Simulation summary

Crystal  Space group  Case  Functional  Result  experiment
magnesium manganese oxide MgMnO2  C2/m  Fe substituting for Mn (Fe_Mn), 1 out of 8  r²SCAN  theoretical widest gap near the Fermi level 1.295 eV; theoretical gap between filled and empty levels 1.295 eV  -
ordered In0.5Ga0.5P  R3m  Pb substituting for In (Pb_In) (site 1 of 2), 1 out of 8  PW91  theoretical widest gap near the Fermi level 0.308 eV; theoretical gap between filled and empty levels 0.000 eV  undoped In0.5Ga0.5P (phase not stated): band gap = 1.8 eV
HfSiC2  Cm  biaxially strained by -1.5% in the ordered crystal's own (11-20) plane  PBEsol0  theoretical widest gap near the Fermi level 2.078 eV; theoretical gap between filled and empty levels 2.078 eV  -
GaAl2As3  P3m1  -  HSE06  theoretical widest gap near the Fermi level 2.039 eV; theoretical gap between filled and empty levels 2.039 eV  -
SnGe2Si3N8  Pm  neutral Si-on-Ge antisite (Si_Ge) (site 1 of 2), periodic cell with 42 atoms  PBE0  theoretical widest gap near the Fermi level 4.549 eV; theoretical gap between filled and empty levels 4.549 eV  -
ordered Mg0.75Zn0.25O  P-42m  neutral vacant Zn site (Va_Zn), biaxial ε∥ = -1% on (001), 32 atoms/cell  HSE06  theoretical widest gap near the Fermi level 3.048 eV; theoretical gap between filled and empty levels 0.208 eV; net spin moment of the cell 2 μB; largest spin moment on one atom 0.385 μB  -
willemite-II Si3N4  -  O substituting for N (O_N), 1 out of 16  RPBE  theoretical widest gap near the Fermi level 3.753 eV; theoretical gap between filled and empty levels 0.000 eV  undoped Si3N4 (amorphous): band gap = 5.0 eV (stoichiometric)
TeO3  R-3c  N substituting for O (N_O), 1 out of 24  PBE  theoretical widest gap near the Fermi level 0.899 eV; theoretical gap between filled and empty levels 0.899 eV  undoped TeO3 (VF3-type rhombohedral (phase I, beta-TeO3), R-3c): band gap = 3.25 eV (powder)
magnesium cadmium zinc oxide MgCdZn2O4  P3m1  neutral vacant O site (Va_O) (next to 3 Mg and 1 Zn), periodic cell with 32 atoms  PBEsol  theoretical widest gap near the Fermi level 0.487 eV; theoretical gap between filled and empty levels 0.487 eV  -
ZrO2  P42/nmc  neutral Zr interstitial, 24-atom cell  PBEsol  theoretical widest gap near the Fermi level 1.886 eV; theoretical gap between filled and empty levels 1.318 eV  undoped ZrO2 (tetragonal, P42/nmc): band gap = 5.8 eV
cadmium zinc telluride Cd2ZnTe3  P3m1  In substituting for Zn (In_Zn), 1 out of 4  AM05  theoretical widest gap near the Fermi level 0.411 eV; theoretical gap between filled and empty levels 0.000 eV  -
SnSi2O6  C2  neutral vacant Sn site (Va_Sn), periodic cell with 36 atoms  PBEsol  theoretical widest gap near the Fermi level 2.347 eV; theoretical gap between filled and empty levels 0.284 eV  -